Relaxed structures from a DFT study of Zr on Si's site in HfSiO4 (I41/amd)

They can include metastable forms and reference structures, such as a clean host or a free molecule. Learned potentials proposed many of the starting structures, and made any amorphous part.

A periodic cell (Hf42O168Si41Zr, charge +3, atomic moments summing to 0.9 μB), relaxed in r2SCAN with forces of up to 0.12 eV/Å left:
252
Lattice="-13.1625 0 5.9708 -6.5812 -13.1625 0 3.2906 3.2906 14.927" pbc="T T T"
O -4.55 -8.291 0.349
Si -3.292 -4.943 0.736
O -6.961 -10.119 0.867
O -6.718 -12.653 1.382
O -9.891 -12.723 1.831
O -3.314 -6.173 1.811
O -3.286 -3.736 1.825
Zr -5.515 -10.742 1.95
Si -6.572 -4.909 2.234
Hf -3.293 -1.669 2.237
O -7.337 -12.129 2.455
O -5.403 -8.636 2.63
O -7.809 -8.168 2.604
O -1.205 -1.689 2.654
O -5.359 -1.638 2.652
O -11.977 -11.511 3.32
O -7.786 -4.941 3.314
O -5.356 -4.928 3.31
Hf -10.01 -11.529 3.694
Si -6.641 -8.31 3.714
Hf -9.868 -4.932 3.735
Hf -3.288 -4.929 3.735
Si -6.574 -1.644 3.734
O -9.854 -9.462 4.112
O -3.335 -7.05 4.112
O -9.879 -7.021 4.126
O -3.285 -2.862 4.134
O -3.276 -0.428 4.12
O -9.869 -2.838 4.154
O -6.692 -9.575 4.737
O -13.171 -9.467 4.805
O -6.501 -7.084 4.758
O -13.165 -7.037 4.814
O -6.574 -2.867 4.805
O -6.573 -0.422 4.81
O -0.026 -0.425 4.836
Hf -13.153 -11.531 5.242
Si -9.859 -8.242 5.199
Hf -13.155 -4.96 5.213
Hf -6.574 -4.949 5.198
Si -9.879 -1.627 5.239
Si -3.275 -1.644 5.213
Hf -6.412 -11.574 5.383
O -8.592 -11.545 5.456
O -15.283 -11.525 5.592
O -11.053 -11.52 5.609
O -8.649 -4.955 5.62
O -2.073 -4.951 5.613
O -11.084 -4.942 5.635
O -4.502 -4.945 5.614
O -17.861 -11.479 6.026
O -15.265 -8.272 6.317
O -11.074 -8.26 6.281
O -4.509 -8.292 6.291
O -8.63 -8.225 6.265
O -2.056 -1.66 6.289
O -11.091 -1.627 6.335
O -8.655 -1.635 6.31
O -4.496 -1.634 6.285
Si -9.766 -11.526 6.63
Si -16.368 -11.603 6.743
Hf -13.14 -8.243 6.694
Hf -6.572 -8.23 6.721
Si -9.862 -4.955 6.706
Si -3.286 -4.939 6.696
Hf -6.568 -1.665 6.71
Hf -13.164 -1.759 6.758
O -13.17 -10.321 7.115
O -13.16 -6.187 7.121
O -6.58 -6.17 7.088
O -13.154 -3.762 7.133
O -6.584 -3.735 7.1
O -6.581 0.43 7.115
O -6.519 -10.317 7.155
O 0.065 0.417 7.182
O -9.764 -10.312 7.718
O -3.19 0.432 7.725
O -16.517 -10.349 7.831
O -9.864 -6.176 7.777
O -3.293 -6.155 7.772
O -9.868 -3.737 7.787
O -3.283 -3.716 7.768
O -9.814 0.403 7.858
Si -13.111 -11.529 8.208
Hf -16.376 -8.186 8.221
Hf -9.85 -8.242 8.18
Hf -3.27 -8.218 8.214
Si -13.16 -4.985 8.212
Si -6.586 -4.953 8.177
Hf -9.846 -1.695 8.231
Hf -3.271 -1.636 8.184
Si 0.07 1.642 8.26
O -14.361 -8.25 8.614
O -11.932 -8.263 8.596
O -7.773 -8.236 8.594
O -5.344 -8.224 8.617
O -7.78 -1.653 8.615
O -1.192 -1.653 8.618
O -11.946 -1.609 8.63
O -5.351 -1.629 8.598
O -5.367 -4.95 9.245
O -14.316 -11.521 9.304
O -11.878 -11.521 9.255
O -14.384 -4.971 9.276
O -11.943 -4.964 9.281
O -7.799 -4.952 9.262
O -1.16 1.645 9.304
O 1.282 1.653 9.331
O -18.385 -11.621 9.615
Hf -3.294 -4.903 9.648
Hf -9.807 -11.517 9.661
Si -13.132 -8.25 9.693
Si -6.566 -8.228 9.689
Hf -9.869 -4.967 9.692
Si -13.159 -1.642 9.722
Si -6.558 -1.639 9.691
Si 0.019 -1.643 9.708
Hf -16.291 -11.599 9.906
O -16.391 -9.481 10.128
O -9.851 -9.455 10.077
O -9.868 -7.031 10.09
O -3.25 -6.978 10.11
O -9.873 -2.891 10.117
O -3.284 -2.831 10.082
O -3.267 -0.407 10.078
O -9.817 -0.473 10.163
O -13.141 -9.464 10.774
O -6.57 -9.439 10.777
O -13.152 -7.028 10.761
O -6.587 -7.01 10.764
O -13.137 -2.869 10.782
O -6.569 -2.857 10.761
O -6.558 -0.422 10.775
O 0.03 -0.427 10.789
Si -16.449 -8.254 11.193
Si -9.875 -8.245 11.167
Si -3.257 -8.19 11.181
Hf -13.152 -4.951 11.184
Hf -6.593 -4.927 11.152
Si -9.854 -1.7 11.226
Si -3.278 -1.617 11.167
Hf -6.478 1.636 11.213
Hf 0.038 1.643 11.223
O -4.521 -4.862 11.532
O -2.068 -4.852 11.542
O -8.661 -4.952 11.589
O -11.087 -4.949 11.595
O -4.453 1.657 11.594
O -2.032 1.656 11.597
O -15.134 -11.548 11.685
O 2.105 1.706 11.675
O -17.547 -11.532 11.778
O -11.087 -8.245 12.249
O -4.508 -8.187 12.235
O -15.233 -8.216 12.267
O -8.662 -8.235 12.253
O -11.076 -1.655 12.294
O -8.639 -1.675 12.297
O -4.493 -1.606 12.253
O -2.064 -1.614 12.254
Hf -6.624 -8.229 12.65
Si -3.298 -4.841 12.581
Hf -13.153 -8.234 12.67
Si -9.874 -4.942 12.676
Hf -13.149 -1.684 12.708
Hf 0.007 -1.651 12.69
Hf -6.567 -1.645 12.682
Si -3.242 1.671 12.676
Si -9.735 1.633 12.813
O -13.124 -10.305 13.113
O -6.587 -10.3 13.103
O -13.151 -6.164 13.08
O -6.583 -6.156 13.082
O -13.153 -3.736 13.086
O -6.627 -3.716 13.059
O -6.529 0.427 13.117
O 0.028 0.424 13.113
O -3.297 -6.077 13.61
O -3.312 -3.653 13.701
O -16.34 -10.295 13.844
O -9.842 -10.285 13.761
O -9.881 -6.159 13.754
O -9.87 -3.73 13.764
O -3.26 0.458 13.759
O -9.769 0.413 13.858
Hf -3.424 -8.107 14.05
Si -6.646 -4.923 14.137
Hf -9.877 -8.219 14.155
Si -13.158 -4.952 14.163
Hf -9.848 -1.66 14.211
Hf -3.281 -1.575 14.152
Si -6.544 1.644 14.197
Si 0.015 1.647 14.184
O -5.405 -8.301 14.539
O -14.365 -8.222 14.577
O -11.933 -8.225 14.578
O -7.814 -8.201 14.593
O -11.924 -1.659 14.606
O -5.342 -1.651 14.596
O -7.777 -1.645 14.602
O -1.214 -1.643 14.581
O -14.376 -4.941 15.233
O -5.429 -4.837 15.207
O -7.827 -4.958 15.252
O -11.951 -4.94 15.254
O -7.75 1.643 15.3
O -1.197 1.646 15.268
O -5.331 1.652 15.274
O 1.229 1.654 15.277
Hf -3.411 -4.798 15.501
Si -13.151 -8.225 15.644
Si -6.59 -8.229 15.653
Hf -9.89 -4.934 15.662
Si -6.562 -1.637 15.675
Hf -3.275 1.663 15.671
Hf -9.819 1.651 15.753
O -16.412 -9.419 16.109
O -9.866 -9.438 16.081
O -9.881 -7.003 16.08
O -9.861 -2.866 16.097
O -3.247 -2.84 16.088
O -9.858 -0.422 16.138
O -3.287 -0.406 16.081
O -13.145 -9.431 16.746
O -13.154 -7.012 16.735
O -6.521 -7.031 16.76
O -13.149 -2.859 16.762
O -6.585 -2.85 16.758
O -6.561 -0.425 16.765
Si -9.893 -8.22 17.14
Hf -13.168 -4.917 17.142
Hf -6.605 -4.909 17.146
Si -9.864 -1.655 17.184
Hf -6.563 1.637 17.178
O -8.662 -4.957 17.577
O -11.104 -4.949 17.583
O -8.634 1.699 17.642
O -4.505 1.667 17.593
O -11.086 -8.225 18.236
O -15.231 -8.201 18.289
O -11.078 -1.666 18.268
O -8.65 -1.658 18.266
Hf -13.121 -8.223 18.556
Si -9.882 -4.955 18.652
Si -9.849 1.708 18.734
O -13.215 -6.197 19.082
O -13.184 -3.747 19.086
O -6.615 2.914 19.116
O -9.856 0.451 19.775
O -9.858 2.916 19.859
Si -13.198 -4.971 20.156
O -11.937 -1.663 20.572

A periodic cell (Hf16O64Si15Zr, charge -4), relaxed in r2SCAN with forces of up to 0.26 eV/Å left:
96
Lattice="6.5812 -6.5812 5.9708 6.5812 6.5812 5.9708 -6.5812 -6.5812 5.9708" pbc="T T T"
O 1.212 -1.566 2.637
O -1.213 -1.58 2.67
Si 0.016 -1.619 3.732
Hf 3.128 1.652 3.728
O 3.283 -2.822 4.119
O 3.33 -0.416 4.134
O 0.042 -2.879 4.766
O 0.09 -0.486 4.883
Hf 0.093 -4.941 5.222
Si 3.313 -1.627 5.21
O 4.532 -4.81 5.549
O -4.444 -5.021 5.565
O -2.037 -4.976 5.635
O 2.162 -5.009 5.567
O 2.16 1.594 5.7
O 4.586 1.649 5.663
O 4.545 -1.711 6.265
O 2.104 -1.598 6.27
Hf 6.649 -1.593 6.591
Si -3.28 -4.943 6.69
Hf 0.071 -1.654 6.715
Hf 6.579 5.076 6.693
Si 3.43 -4.945 6.83
O 6.91 -3.533 6.787
Si 3.387 1.587 6.75
O 6.482 -6.108 6.965
O 0.002 -6.148 7.106
O -0.089 -3.73 7.087
O 6.624 0.465 7.129
O 6.616 2.913 7.148
O 2.952 -6.346 7.643
O 2.553 -3.744 7.647
O -3.326 -3.692 7.72
O -3.336 -6.147 7.777
O 3.426 0.37 7.815
O 3.338 2.818 7.818
Hf -3.312 -8.22 8.196
Hf 3.271 -8.248 8.197
Si -0.085 -4.929 8.194
Zr 5.911 -4.485 8.212
Hf 3.372 -1.905 8.188
Si 6.611 1.686 8.201
O -1.237 -8.157 8.558
O 1.199 -8.192 8.565
O 5.508 -1.774 8.573
O -1.192 -1.659 8.59
O 1.24 -1.687 8.608
O 7.906 -1.606 8.644
O -1.317 -4.92 9.236
O 1.074 -4.958 9.331
O 7.805 1.641 9.297
O 5.407 1.657 9.29
Hf 3.217 -4.908 9.407
O 7.74 -4.904 9.438
Si -0.018 -8.168 9.62
Si 0.028 -1.663 9.664
Si 6.676 -1.66 9.69
Hf 3.342 1.577 9.686
Hf 9.881 1.652 9.74
O 5.149 -5.186 9.906
O 3.254 -7.039 10.031
O 3.313 -9.474 10.136
O 3.237 -2.908 10.137
O 9.919 -2.87 10.08
O 3.371 -0.479 10.103
O 9.96 -0.447 10.128
O -0.019 -9.412 10.607
O -0.019 -6.981 10.738
O 0.015 -0.426 10.698
O -0.002 -2.847 10.772
O 6.581 -2.849 10.795
O 6.603 -0.433 10.756
Hf 0.059 -11.497 11.143
Si 3.332 -8.199 11.147
Hf 0.036 -4.89 11.193
Si 3.291 -1.676 11.18
Si 9.897 -1.677 11.178
Hf 6.613 -4.973 11.277
O 2.15 -4.949 11.618
O 4.55 -8.18 12.232
O 2.127 -8.125 12.23
O 4.764 -4.823 12.193
O 8.644 -1.764 12.192
O 4.502 -1.692 12.265
O 11.09 -1.68 12.276
O 2.072 -1.61 12.254
Hf 6.6 -1.656 12.653
Si 3.306 -4.909 12.754
O 6.731 -6.194 13.161
O 6.783 -3.675 13.162
O 3.22 -6.146 13.829
O 3.127 -3.685 13.83
Hf 3.334 -8.205 14.153
Si 6.631 -4.931 14.169
O 5.386 -4.925 15.201
O 7.845 -4.961 15.257

A periodic cell (Hf16O64Si15Zr, charge -3, atomic moments summing to 0.7 μB), relaxed in r2SCAN with forces of up to 0.22 eV/Å left:
96
Lattice="6.5812 -6.5812 5.9708 6.5812 6.5812 5.9708 -6.5812 -6.5812 5.9708" pbc="T T T"
O -1.207 -1.604 2.645
O 1.223 -1.588 2.698
Hf 3.24 1.647 3.586
Si -0.017 -1.647 3.749
O 1.319 1.118 3.86
O 3.387 -0.447 4.124
O 3.292 -2.875 4.183
O -0.028 -2.908 4.789
O -0.146 -0.537 4.923
Si 3.284 -1.621 5.217
Hf -0.122 -4.954 5.259
O -4.551 -4.849 5.549
O -2.184 -4.969 5.64
O 4.436 -4.987 5.584
O 2.023 -4.946 5.672
O 4.551 1.67 5.739
O 2.019 1.821 5.917
O 2.05 -1.617 6.277
O 4.48 -1.559 6.305
Hf 6.558 -1.589 6.618
Si 3.272 -4.934 6.718
Hf -0.031 -1.674 6.721
Hf 6.584 5.004 6.687
O 6.305 -3.532 6.825
Si 3.325 1.693 6.79
O 6.591 -6.177 6.93
Si -3.514 -4.903 6.879
O -0.025 -6.16 7.131
O -0.011 -3.738 7.125
O 6.586 0.454 7.151
O 6.596 2.901 7.176
O -3.017 -6.264 7.741
O -2.82 -3.618 7.71
O 3.319 -6.148 7.793
O 3.329 -3.697 7.767
O 3.308 0.443 7.845
O 3.393 2.899 7.889
Hf -3.266 -8.21 8.228
Hf 3.315 -8.211 8.217
Si 0.01 -4.945 8.225
Zr 7.05 -4.696 8.225
Hf 3.29 -1.623 8.204
Si 6.567 1.67 8.227
O -1.19 -8.216 8.575
O 1.242 -8.154 8.575
O 1.223 -1.694 8.597
O 7.757 -1.737 8.589
O -1.209 -1.63 8.618
O 5.332 -1.619 8.644
O -1.16 -4.948 9.345
O 1.256 -4.924 9.259
O 5.355 1.626 9.312
O 7.766 1.634 9.32
O 5.356 -4.98 9.491
Si 0.024 -8.174 9.637
Hf 3.388 -4.928 9.736
Si 0.013 -1.657 9.674
Si 6.562 -1.665 9.693
Hf 9.813 1.63 9.728
Hf 3.277 1.659 9.769
O 3.319 -9.402 10.129
O 3.257 -6.995 10.125
O 3.269 -2.859 10.111
O 9.865 -2.877 10.102
O 9.835 -0.454 10.118
O 3.254 -0.442 10.126
O 0.037 -9.414 10.632
O 6.625 -2.902 10.742
O 0.014 -0.42 10.689
O 0.02 -6.983 10.751
O 0.011 -2.846 10.779
O 6.584 -0.456 10.779
Hf -0.062 -11.495 11.133
Si 3.291 -8.198 11.206
Hf -0.028 -4.902 11.196
Si 3.291 -1.656 11.199
Si 9.864 -1.673 11.187
Hf 6.568 -5.012 11.282
O 2.033 -4.924 11.633
O 4.459 -4.951 11.72
O 4.536 -1.727 12.227
O 2.068 -8.249 12.271
O 4.49 -8.138 12.287
O 8.66 -1.664 12.271
O 11.087 -1.653 12.253
O 2.091 -1.642 12.292
Si 3.219 -4.942 12.738
Hf 6.585 -1.66 12.667
O 6.505 -3.694 13.142
O 6.555 -6.176 13.152
O 3.203 -6.165 13.805
O 3.226 -3.725 13.814
Hf 3.303 -8.278 14.181
Si 6.552 -4.927 14.186
O 5.318 -4.945 15.241
O 7.781 -4.919 15.227

A periodic cell (Hf16O64Si15Zr, charge -1, atomic moments summing to 0.7 μB), relaxed in r2SCAN with forces of up to 0.17 eV/Å left:
96
Lattice="6.5812 -6.5812 5.9708 6.5812 6.5812 5.9708 -6.5812 -6.5812 5.9708" pbc="T T T"
O 1.229 -1.617 2.642
O -1.209 -1.596 2.682
Si 0.029 -1.643 3.732
Hf 3.172 1.636 3.737
O 3.338 -2.859 4.145
O 3.29 -0.436 4.158
O 0.029 -2.891 4.784
O 0.109 -0.501 4.886
Hf 0.026 -4.95 5.219
Si 3.331 -1.655 5.224
O -4.422 -5.038 5.549
O 4.547 -4.935 5.621
O 4.518 1.643 5.641
O -2.031 -4.956 5.654
O 2.112 -4.911 5.667
O 2.09 1.613 5.712
O 2.141 -1.731 6.334
O 4.555 -1.626 6.292
Hf 6.655 -1.566 6.566
Si -3.281 -4.953 6.704
Si 3.349 -4.993 6.722
O 6.962 -3.52 6.724
Hf 0.041 -1.677 6.708
Si 3.328 1.621 6.738
Hf 6.604 5.064 6.698
O 6.604 -6.111 6.977
O 0.023 -6.153 7.1
O 0.012 -3.734 7.111
O 6.574 0.457 7.141
O 6.589 2.899 7.142
O -3.309 -6.151 7.797
O 3.257 -6.21 7.778
O 3.561 -3.802 7.832
O -3.329 -3.713 7.75
O 3.363 0.388 7.801
O 3.333 2.837 7.815
Hf -3.293 -8.21 8.204
Hf 3.308 -8.245 8.2
Si -0.025 -4.946 8.198
Zr 6.131 -4.477 8.199
Hf 3.34 -1.682 8.203
Si 6.604 1.682 8.21
O -1.221 -8.121 8.549
O 1.229 -8.19 8.555
O 5.457 -1.907 8.578
O -1.18 -1.676 8.594
O 1.27 -1.707 8.606
O 7.864 -1.6 8.624
O -1.242 -4.929 9.265
O 1.2 -4.916 9.268
O 5.393 1.646 9.297
O 7.811 1.638 9.308
O 7.766 -4.945 9.428
Si -0.001 -8.161 9.608
O 5.177 -5.293 9.685
Si 0.036 -1.671 9.668
Si 6.65 -1.692 9.685
Hf 3.335 1.616 9.7
Hf 9.897 1.646 9.728
Hf 3.221 -4.995 9.843
O 3.313 -9.478 10.129
O 3.222 -7.059 10.109
O 3.284 -2.897 10.119
O 9.899 -2.864 10.097
O 3.39 -0.484 10.071
O 9.919 -0.429 10.139
O -0.057 -9.412 10.583
O 0.034 -6.962 10.72
O 6.573 -0.453 10.737
O 0.046 -0.432 10.694
O 0.016 -2.86 10.767
O 6.595 -2.888 10.789
Hf 0.08 -11.51 11.128
Si 3.328 -8.25 11.189
Hf 6.587 -5.002 11.249
Hf -0.043 -4.882 11.189
Si 3.314 -1.672 11.184
Si 9.902 -1.663 11.189
O 2.038 -4.958 11.66
O 4.488 -4.871 11.798
O 8.669 -1.684 12.241
O 4.553 -8.234 12.252
O 2.136 -8.139 12.267
O 4.519 -1.677 12.262
O 11.105 -1.663 12.279
O 2.095 -1.63 12.25
Hf 6.594 -1.658 12.652
Si 3.237 -4.923 12.772
O 6.614 -6.186 13.131
O 6.606 -3.714 13.12
O 3.264 -6.151 13.827
O 3.199 -3.701 13.829
Hf 3.321 -8.231 14.178
Si 6.6 -4.942 14.174
O 7.843 -4.953 15.219
O 5.373 -4.95 15.229

A periodic cell (Hf16O64Si15Zr, charge +4), relaxed in HSE06 with forces of up to 0.43 eV/Å left:
96
Lattice="6.5812 -6.5812 5.9708 6.5812 6.5812 5.9708 -6.5812 -6.5812 5.9708" pbc="T T T"
O -1.241 -1.697 2.664
O 1.165 -1.587 2.652
Si -0.038 -1.629 3.754
Hf 3.433 1.533 3.867
O 3.238 -2.895 4.133
O 3.231 -0.48 4.165
O -0.007 -2.855 4.816
O -0.081 -0.423 4.854
Hf 0.022 -4.919 5.23
Si 3.185 -1.697 5.218
O -2.171 -4.951 5.584
O 4.471 -4.996 5.607
O 2.066 -4.952 5.694
O 2.157 1.629 5.682
O 4.571 1.598 5.681
O -4.758 -4.884 6.186
O 2.012 -1.694 6.327
O 4.401 -1.614 6.272
Hf 6.396 -1.491 6.543
Si 3.303 -4.942 6.733
Hf -0.028 -1.645 6.735
Hf 6.561 4.797 6.743
Si -3.224 -5.03 6.764
Si 3.357 1.633 6.753
O 6.237 -3.557 6.924
O -0.053 -6.119 7.117
O -0.063 -3.707 7.133
O 6.665 0.443 7.127
O 6.612 2.823 7.14
O 6.318 -6.143 7.255
O 3.346 -3.747 7.834
O 3.316 0.428 7.818
O 3.351 2.851 7.804
O -3.172 -6.178 7.872
O 3.402 -6.127 7.86
O -3.278 -3.764 7.855
Zr 7.772 -3.788 7.99
Hf -3.312 -8.272 8.198
Hf 3.269 -8.243 8.221
Si -0.031 -4.916 8.193
Hf 3.24 -1.651 8.228
Si 6.633 1.623 8.227
O 6.032 -5.718 8.354
O -1.237 -8.186 8.571
O 1.198 -8.133 8.573
O 7.753 -1.833 8.649
O 5.325 -1.534 8.597
O -1.194 -1.581 8.679
O 1.197 -1.608 8.663
O -1.187 -4.895 9.323
O 1.19 -4.92 9.27
O 5.413 1.623 9.284
O 7.829 1.63 9.304
O 7.735 -5.084 9.442
Si -0.021 -8.149 9.619
Hf 3.368 1.637 9.626
Hf 3.141 -4.941 9.697
Si 6.471 -1.643 9.716
Hf 9.872 1.639 9.686
Si 0.021 -1.562 9.77
O 3.219 -9.485 10.14
O 3.268 -2.852 10.108
O 9.841 -2.897 10.118
O 9.844 -0.453 10.096
O 3.217 -7.043 10.162
O 3.211 -0.399 10.158
O -0.028 -9.36 10.669
O -0.041 -6.944 10.717
O 6.472 -2.962 10.661
O 0.006 -2.828 10.796
O 6.599 -0.456 10.785
O 0.006 -0.38 10.895
Hf -0.105 -11.388 11.127
Si 3.22 -8.28 11.226
Hf 0.046 -4.885 11.201
Si 9.849 -1.671 11.193
Si 3.259 -1.642 11.198
Hf 6.69 -4.971 11.349
O 4.548 -4.949 11.454
O 2.11 -4.919 11.594
O 4.492 -1.65 12.242
O 2.01 -8.385 12.341
O 4.451 -8.251 12.304
O 8.643 -1.659 12.269
O 2.061 -1.641 12.303
O 11.073 -1.644 12.267
Si 3.377 -4.924 12.617
Hf 6.558 -1.618 12.678
O 6.654 -3.712 13.125
O 6.637 -6.128 13.163
O 3.342 -6.136 13.706
O 3.361 -3.739 13.717
Hf 3.408 -8.116 14.209
Si 6.646 -4.905 14.23
O 5.385 -4.91 15.247
O 7.827 -4.902 15.353

A periodic cell (Hf16O64Si15Zr, charge +4), relaxed in HSE06 with forces of up to 0.68 eV/Å left:
96
Lattice="6.5812 -6.5812 5.9708 6.5812 6.5812 5.9708 -6.5812 -6.5812 5.9708" pbc="T T T"
O 1.158 -1.576 2.631
O -1.245 -1.711 2.669
Si -0.031 -1.637 3.749
Hf 3.408 1.544 3.878
O 3.244 -2.894 4.122
O 3.227 -0.48 4.169
O 0.011 -2.849 4.818
O -0.062 -0.405 4.815
Hf 0.024 -4.919 5.221
Si 3.192 -1.701 5.215
O -2.152 -4.973 5.573
O 4.479 -5.019 5.616
O 2.065 -4.916 5.657
O 2.168 1.621 5.719
O 4.581 1.599 5.691
O -4.739 -4.906 6.155
O 2.024 -1.704 6.333
O 4.413 -1.635 6.267
Hf 6.401 -1.502 6.547
Si 3.28 -4.952 6.715
Hf -0.016 -1.635 6.737
Hf 6.558 4.787 6.749
Si -3.205 -5.047 6.752
Si 3.377 1.622 6.771
O 6.258 -3.597 6.928
O -0.037 -6.114 7.109
O -0.07 -3.696 7.136
O 6.659 0.437 7.12
O 6.616 2.822 7.126
O 6.138 -6.079 7.528
O 3.256 -6.157 7.821
O -3.229 -3.762 7.823
O 3.364 -3.768 7.83
O 3.345 0.411 7.829
O 3.358 2.842 7.818
O -3.172 -6.186 7.868
Zr 7.841 -3.796 7.953
Hf -3.305 -8.269 8.191
Hf 3.252 -8.257 8.215
Si -0.037 -4.912 8.19
Hf 3.253 -1.665 8.231
Si 6.633 1.619 8.217
O 5.595 -5.668 8.513
O -1.238 -8.179 8.567
O 1.194 -8.151 8.567
O 7.77 -1.844 8.65
O 5.343 -1.554 8.589
O 1.21 -1.589 8.676
O -1.177 -1.539 8.686
O -1.191 -4.909 9.321
O 1.182 -4.899 9.273
O 5.417 1.634 9.278
O 7.834 1.635 9.284
O 7.843 -4.97 9.458
Si -0.023 -8.146 9.614
Hf 3.37 1.624 9.631
Hf 3.133 -4.958 9.689
Si 6.491 -1.645 9.711
Hf 9.874 1.641 9.673
Si 0.033 -1.543 9.785
O 3.223 -9.498 10.15
O 3.272 -2.866 10.103
O 9.892 -2.88 10.107
O 9.84 -0.444 10.1
O 3.216 -7.053 10.154
O 3.219 -0.413 10.156
O -0.03 -9.361 10.664
O -0.027 -6.95 10.72
O 6.467 -2.933 10.694
O 0.001 -2.818 10.798
O 6.609 -0.444 10.767
O 0.012 -0.371 10.942
Hf -0.1 -11.375 11.098
Si 3.229 -8.286 11.226
Hf 0.042 -4.888 11.187
Si 3.26 -1.657 11.196
Si 9.859 -1.667 11.192
Hf 6.726 -4.948 11.313
O 4.559 -4.957 11.439
O 2.113 -4.926 11.589
O 4.49 -1.648 12.243
O 2.018 -8.396 12.343
O 4.466 -8.238 12.297
O 2.058 -1.661 12.297
O 8.642 -1.691 12.254
O 11.073 -1.631 12.281
Si 3.391 -4.927 12.605
Hf 6.558 -1.62 12.662
O 6.644 -6.126 13.135
O 6.653 -3.709 13.113
O 3.347 -6.136 13.702
O 3.374 -3.74 13.707
Hf 3.431 -8.113 14.215
Si 6.649 -4.907 14.205
O 5.393 -4.912 15.235
O 7.826 -4.91 15.336

A periodic cell (Hf16O64Si15Zr, charge +3, net moment 1 μB), relaxed in HSE06 with forces of up to 0.31 eV/Å left:
96
Lattice="6.5812 -6.5812 5.9708 6.5812 6.5812 5.9708 -6.5812 -6.5812 5.9708" pbc="T T T"
O -1.235 -1.671 2.668
O 1.177 -1.604 2.666
Si -0.031 -1.628 3.758
Hf 3.407 1.571 3.923
O 3.264 -2.889 4.134
O 3.249 -0.471 4.167
O -0.014 -2.855 4.819
O -0.067 -0.421 4.85
Hf 0.033 -4.93 5.213
Si 3.21 -1.686 5.223
O 4.454 -5.033 5.586
O -2.125 -4.947 5.602
O 2.061 -4.916 5.661
O 4.593 1.606 5.711
O 2.175 1.634 5.794
O -4.699 -4.888 6.035
O 2.027 -1.693 6.329
O 4.42 -1.586 6.281
Hf 6.444 -1.521 6.561
Si -3.214 -5.01 6.748
Si 3.288 -4.948 6.715
Hf -0.029 -1.651 6.743
O 6.185 -3.542 6.846
Si 3.402 1.635 6.808
Hf 6.547 4.867 6.76
O -0.033 -6.124 7.096
O -0.052 -3.71 7.13
O 6.666 0.447 7.143
O 6.6 2.854 7.139
O 6.435 -6.054 7.362
O 3.268 -6.141 7.82
O -3.37 -3.762 7.838
O 3.366 -3.754 7.821
O 3.396 2.859 7.849
O -3.256 -6.161 7.855
Zr 7.638 -4.138 7.917
O 3.358 0.428 7.866
Hf -3.308 -8.261 8.202
Hf 3.268 -8.226 8.217
Si -0.027 -4.925 8.187
Hf 3.257 -1.651 8.229
Si 6.619 1.647 8.22
O 5.825 -5.547 8.402
O -1.236 -8.158 8.562
O 1.199 -8.129 8.567
O 7.736 -2.054 8.611
O 5.338 -1.562 8.601
O -1.216 -1.584 8.671
O 1.192 -1.611 8.667
O -1.198 -4.907 9.299
O 1.191 -4.907 9.271
O 5.412 1.631 9.296
O 7.823 1.658 9.29
Si -0.02 -8.132 9.614
O 7.901 -5.013 9.61
Hf 3.155 -4.95 9.678
Si 6.505 -1.718 9.695
Hf 3.355 1.645 9.668
Hf 9.862 1.635 9.669
Si -0.001 -1.568 9.763
O 3.257 -7.028 10.136
O 3.271 -2.856 10.107
O 9.926 -2.883 10.138
O 9.783 -0.46 10.08
O 3.221 -9.47 10.154
O 3.212 -0.4 10.17
O -0.02 -9.363 10.636
O -0.03 -6.94 10.725
O 6.435 -2.964 10.728
O 6.653 -0.487 10.733
O -0.013 -2.816 10.807
O -0.006 -0.374 10.887
Hf -0.13 -11.394 11.092
Si 3.238 -8.249 11.218
Hf 0.052 -4.877 11.198
Si 9.857 -1.659 11.195
Si 3.25 -1.646 11.202
Hf 6.725 -4.97 11.347
O 4.553 -4.962 11.457
O 2.116 -4.924 11.585
O 4.482 -1.632 12.248
O 2.02 -8.275 12.305
O 4.455 -8.264 12.306
O 8.642 -1.7 12.26
O 2.05 -1.647 12.303
O 11.066 -1.601 12.282
Si 3.38 -4.939 12.616
Hf 6.559 -1.629 12.66
O 6.642 -3.71 13.134
O 6.633 -6.138 13.159
O 3.332 -6.151 13.71
O 3.363 -3.742 13.711
Hf 3.346 -8.176 14.201
Si 6.641 -4.912 14.215
O 5.378 -4.918 15.231
O 7.823 -4.91 15.33
